DFT results

* Y6ScGaN8 (C2/m, monoclinic): DFT-LDA cell volume per atom 13 Å³/atom
* K2AgF4 (I4/mmm, tetragonal), (110) in-plane biaxial strain of -0.75%: GGA-PBEsol cell volume per atom 17 Å³/atom [measured: unstrained K2AgF4 (Cmce): volume = 17.95 Å³/atom (200 K, diffraction)]
* CaCu5-type SrCu5: r²SCAN cell volume per atom 16 Å³/atom [measured: volume = 16.21 Å³/atom (diffraction)]
* Pt2SSe3 (P21/m, monoclinic), uniaxial strain ∥ [001]: -0.5%: GFN1-xTB (tight binding) (remark: doubtful: it relaxed to a cell whose proportions differ from the given one's by over 8%) cell volume per atom 19 Å³/atom